Computed values

Q: What does HSE06+D3 give for F [No. 166]?
A: The volume is 16 Å³ per atom.

Q: What does DFT (PBEsol) give for SrLaCu2Sb2 [No. 164]?
A: The elastic constant C33 is 82.24 GPa, the elastic constant C44 is 38.57 GPa, the Drude plasma energy (mean over directions) is 2.463 eV, the Drude plasma energy (in the basal plane) is 2.912 eV, the Drude plasma energy (along c) is 1.114 eV and the resistivity times mean free path, ρλ (mean over directions) is 31.86 10⁻¹⁶ Ω m².

Q: What does rVV10 give for TaVB4 [No. 191]?
A: The volume is 9 Å³ per atom.

Task: estimate the DFT (PBEsol) result for ordered Mg0.5Cd0.5Se [No. 160].
Answer: formation energy -0.9 eV per atom

Q: What does SevenNet-0 (machine-learned potential) give for CuSiAsS [No. 160]?
A: The elastic constant C44 is 20.92 GPa, the Poisson's ratio (Hill average) is 0.350, the longitudinal speed of sound in a polycrystal is 4.857 km/s, the transverse speed of sound in a polycrystal is 2.334 km/s and the elastic Debye temperature is 290.2 K.

Q: What does MACE-MPA-0 (machine-learned potential) give for ZrSc3Mo6Cr2 [No. 160]?
A: The elastic constant C44 is 51.03 GPa, the Poisson's ratio (Hill average) is 0.321, the longitudinal speed of sound in a polycrystal is 5.574 km/s, the transverse speed of sound in a polycrystal is 2.865 km/s and the elastic Debye temperature is 368.6 K.

Q: What does PET-OMat-S (machine-learned potential) give for Sc2NiAg [No. 123]?
A: The bulk modulus is 88 GPa.

Q: What does r2SCAN meta-GGA give for Ag2AlInO4 [C2/m]?
A: The density is 6.810 g/cm³, the mean distance to the nearest neighbour is 2.003 Å, the lattice constant a is 12.52 Å, the lattice constant b is 3.063 Å, the lattice constant c is 5.407 Å and the β of the conventional cell is 97.45 °.

Q: What does r2SCAN meta-GGA give for MoN2 [P63/mmc]?
A: The volume is 9 Å³ per atom.

Task: estimate the DFT (PBEsol) result for V6RhSi [No. 200].
Answer: bulk modulus 222 GPa

Task: estimate the r2SCAN meta-GGA result for Sn2CP4 [Aea2].
Answer: volume 26 Å³ per atom

Task: estimate the r2SCAN meta-GGA result for TiPt2Ni [No. 139].
Answer: phonon-limited resistivity at 300 K 16 μΩ cm

Q: What does optPBE-vdW give for CaPd3B [P4mm]?
A: The volume is 16 Å³ per atom.

Task: estimate the WC result for orthorhombic tridymite (SiO2) [No. 20] (+1% (100) biaxial strain).
Answer: computed band gap 6.1 eV
Experimentally, unstrained SiO2 (α-quartz, P3121) has a band gap of 8.9 eV.

Q: What does PET-MAD-S 1.6+D3(BJ) (machine-learned potential) give for LiCaP [No. 189]?
A: The volume is 19 Å³ per atom.

Task: estimate the DFT (PBEsol) result for V2GaN [No. 166].
Answer: phonon-limited resistivity at 300 K 28 μΩ cm

Task: estimate the HSE06 hybrid DFT result for RuPdCuGa [Pmmm].
Answer: computed band gap 0.0 eV

Q: What does EAM (force field) give for Ta2Mo3 [No. 139] (remark: without LO-TO splitting)?
A: The highest zone-center phonon is 212 cm⁻¹.

Task: estimate the r2SCAN meta-GGA result for MoPtO4 [I41md].
Answer: density 8.763 g/cm³, mean distance to the nearest neighbour 1.970 Å, lattice constant a 6.535 Å, lattice constant c 6.301 Å and mean distance from the Mo site to its 6 nearest neighbours 1.984 Å

Task: estimate the r2SCAN+D3(BJ)-ATM result for 2H-ScCuO2 (-1% axial strain in the [1-100] direction).
Answer: static dielectric constant 12

Q: What does HSE06 hybrid DFT give for CoPdNi4 [No. 156]?
A: The computed band gap is 0.0 eV.

Task: estimate the GAM result for AuAg4Sn [No. 12].
Answer: volume 20 Å³ per atom

Task: estimate the HSE06 hybrid DFT result for CaMnSi2O6 [No. 148].
Answer: volume 13 Å³ per atom
Experimentally, CaMnSi2O6 (C2/c) has a volume of 11.65 Å³/atom (diffraction).

Task: estimate the optB86b-vdW+U result for Sn6O [No. 162].
Answer: volume 24 Å³ per atom